Within r²SCAN, orthorhombic BiInCdMg (Pmmm) ([001] axis strained by -2.4%, remaining dimensions unchanged) is found to have a calculated band gap of 0.00 eV.
rhombohedral SbAsP6 (R3) was studied in DD-r2SCANH+SOC, where its calculated band gap equals 1.16 eV.
rhombohedral ordered Mg0.5Hg0.5O (R-3m) (at 8 GPa) was studied in evGW0@r2SCAN, where its calculated band gap equals 3.02 eV.
D0a Ni3Nb (-1.6% isotropic strain within the (010) plane) was studied in HSE06, where its calculated band gap equals 0.00 eV.
Al2BAs3 (P3m1) (+3% biaxial strain in the (0001) plane) was studied in HSE06, where its calculated band gap equals 0.92 eV.
orthorhombic ScLuS2Br2 (Pmm2) was studied in r2SCANh, where its calculated band gap equals 3.17 eV.
trigonal B5AlP4As2 (P3m1) was studied in HSE06 (remark: doubtful), where its calculated band gap equals 0.23 eV.
black arsenic was studied in HSE06+D3(BJ), where its calculated band gap equals 0.30 eV. When it is measured, the band gap is 0.29 eV (quoted from a scanning tunnelling study).
tetragonal MnMgP (P4/nmm) was studied in HSE06, where its calculated band gap equals 0.00 eV.
Within HSEsol, AlB2P3 (P3m1) (+1.5% uniaxial strain along [0001], other dimensions held) is found to have a calculated band gap of 0.62 eV.
TaGaSeCl4 (C2) was studied in LDA, where its calculated band gap equals 1.63 eV.
Within HSE06, cubic TlMgCl3 (Pm-3m) is found to have a calculated band gap of 5.42 eV.
Within HSEsol, rhombohedral ordered W0.5Mo0.5Te2 (R3m) is found to have a calculated band gap of 1.27 eV.
Within LDA, wurtzite gallium monophosphide (P6_3mc) ((10-10) biaxial strain, ε_∥ = +1.5%, ε_⊥ = 0) is found to have a calculated band gap of 1.19 eV. In experiments on GaP (P63mc), the band gap is 2.19 eV (nanostructure, film, 10 K, photoluminescence excitation).
orthorhombic GeClI (Pnma) was studied in mTASK, where its calculated band gap equals 3.62 eV.
rhombohedral ordered In0.5Al0.5N (R-3m) (at 2.5 GPa) was studied in r2SCAN-L, where its calculated band gap equals 2.26 eV. Experiment gives In0.5Al0.5N (alloy, wurtzite, P63mc) an optical gap of 2.56 eV (film, sputtered on sapphire, degenerate n-type 10^20-10^21 cm-3, Burstein-Moss shifted).